Calculated properties

When full-Heusler Pd2HfGa is calculated with AM05, the ΔHf is -0.76 eV/atom. We ran r²SCAN+D4 on CrB-type NbB [Cmcm] and found that its longitudinal wave velocity vl is 8.61 km s⁻¹, its transverse sound velocity is 5.31 km s⁻¹ and its T_Debye is 776 K. Experiment gives it a Debye temperature of 566 K (calorimetric, traces of Nb3B2, low-temperature specific heat). We ran rev-vdW-DF2 on B6P [R-3m] and found that its mean atomic volume is 8.7 Å^3/atom. When Ba2V4Te3O18 [C2/c] is calculated with vdW-DF2, the ΔHf is -2.35 eV/atom. We ran RPBE on rock-salt MgS [Fm-3m] and found that its ΔHf is -1.36 eV/atom. As measured, it has a formation enthalpy of -351 kJ/mol (rock-salt, 298 K). When hexagonal InN is calculated with r²SCAN+D4, the calculated smallest valence-to-conduction band separation at the same k-point is 0.09 eV. Measurements on it find a band gap of 0.7 eV (wurtzite, 298 K, approximate). When Ba3MgTa2O9 [P-3m1] is calculated with PBE, the static dielectric constant is 34.9. In the lab, it shows a static permittivity of 25 (ceramic, at 10.5 GHz). We ran r2SCAN on TlCuSe2 [I-42d] and found that its a is 5.891 Å and its lattice constant c is 11.845 Å. In experiments on it, a = 5.844, c = 11.65 Å (chalcopyrite, L.T., 298 K). When Gd5Si3 [P6_3/mcm] is calculated with optB86b-vdW, the ΔHf is -0.69 eV/atom. We ran revPBE on MAX-phase Ti2GaN and found that its a is 3.027 Å and its lattice constant c is 13.424 Å. In experiments on it, a = 3 Å. When CoBr2 [P-3m1] is calculated with MACE-MPA-0 (a learned potential that was trained on PBE), at its own relaxed structure and not DFT's, the mean atomic volume is 26.5 Å^3/atom. When Tl2Hg3Te4 [C2/c] is calculated with rev-vdW-DF2, the mean atomic volume is 32.6 Å^3/atom. In experiments on it, the volume is 31.42 Å³/atom (293 K, diffraction).